compound  symmetry  case  functional  remark  calculated band gap [eV]  experiment
monoclinic Ho3LaS6  P21/m, monoclinic  -  GW (G₀W₀@r²SCAN)  4f levels left out  2.3  -
orthorhombic Cl4O3W2  Pnnm, orthorhombic  -  HSE06 hybrid DFT  -  0.0  -
orthorhombic As2Fr2Zr  Ibam, orthorhombic  -  HSE06 hybrid DFT  -  1.1  -
orthorhombic BeH3Li  Pnma, orthorhombic  -  r2SCAN meta-GGA  -  2.8  -
rhombohedral As7CsK2  R3, rhombohedral  -  r2SCAN meta-GGA  -  1.9  -
orthorhombic AsOsP  Pmn21, orthorhombic  -  HSE06 hybrid DFT  -  1.1  -
monoclinic AsB2  C2/m, monoclinic  start: r²SCAN  GW (G₀W₀@r²SCAN)  -  2.5  -
rhombohedral KScSe2  R-3m, rhombohedral  -  DFT (PBE)  -  1.4  -
β-B2O3  Cmc21  -  DFT (PBE)  -  8.4  B2O3 (amorphous): optical gap = 7.2 eV (UV absorption edge)
monoclinic Cl4Cu2Pd  P21/c, monoclinic  -  HSE06 hybrid DFT  -  1.6  -
rhombohedral Li3SbS3 (lithium thioantimonite)  R3c, rhombohedral  -  r²SCAN+rVV10  -  2.8  -
tetragonal BiCa2F7  I4/mmm, tetragonal  -  HSE06 hybrid DFT  -  5.9  -
half-Heusler LiMgP  F-43m, cubic  -  an optimally tuned hybrid  -  2.6  band gap = 2.43 eV (optical)
orthorhombic NaBeF3 (sodium trifluoroberyllate)  Pbcm, orthorhombic  -  HSE06 hybrid DFT  -  9.4  -
rhombohedral Ca2CrO6Os  R3, rhombohedral  -  r2SCAN meta-GGA  -  1.4  -
trigonal ClHf4N4Ti  P-3m1, trigonal  without spin polarization  DFT (PBE)  -  0.0  -
orthorhombic In2N3Y  Cmc21, orthorhombic  -  HSE06 hybrid DFT  -  2.2  -
triclinic F12Gd2Li3Tl3  P1, triclinic  -  r²SCAN+rVV10  -  4.8  -
tetragonal MnRhSn4  I422, tetragonal  -  r2SCAN meta-GGA  -  0.0  -
monoclinic InRbTe2  C2/c, monoclinic  -  DFT (PBE)  -  1.5  -
KBrF2  P4/mmm  -  DD-r²SCANH with spin-orbit coupling  -  5.5  -
orthorhombic Bi2K2Pd  Cmcm, orthorhombic  -  r2SCAN meta-GGA  -  0.0  -
LaBiS3  Pnma  -  HSE06+D3  -  1.9  -
tetragonal thallium monosulfide  I4/mcm, tetragonal  start: r²SCAN  GW (G₀W₀@r²SCAN)  -  1.4  band gap = 0.9 eV
orthorhombic CsI4LiMg  I222, orthorhombic  -  r2SCAN meta-GGA  -  4.7  -
orthorhombic B4CrSc  Pbam, orthorhombic  -  r2SCAN meta-GGA  -  0.0  -
tetragonal BiF2OTl  P4/nmm, tetragonal  -  HSE06 hybrid DFT  -  4.3  -
Na2HfF6  Fddd  -  HSE06 hybrid DFT  -  9.5  -
CaMg4O5  C2/m  -  HSE06 hybrid DFT  -  6.1  -
ScZnPS  P63mc  -  HSE06 hybrid DFT  -  1.3  -
tetragonal Br5KSn2  I4/mcm, tetragonal  -  HSE06 hybrid DFT  -  3.0  -
monoclinic BiO2 (bismuth dioxide)  C2/c, monoclinic  -  HSE06 hybrid DFT  -  2.1  optical gap = 2.0 eV (monoclinic, powder, UV-Vis diffuse reflectance)